Simulation summary

1. WHfSe2Te2 [P-6m2], uniaxial [11-20] strain of +2%: PBE+D3(BJ) atomic volume 22.9 Å³ per atom
2. cubic strontium fluoride: GGA-PBE (remark: doubtful) frequency of the lowest Γ-point optical mode (negative values denote imaginary frequencies) 202.5 cm^-1
3. berlinite (AlPO4) [P3121], -1.6% biaxial strain in the (0001) plane: CHGNet 0.3.0+D3(BJ) (machine-learned potential) atomic volume 12.5 Å³ per atom; vs experiment: unstrained AlPO4 (P3121): volume 12.89 Å³/atom (diffraction)
4. TiSSe, freestanding sheet: r²SCAN (remark: doubtful) WF 5.45 eV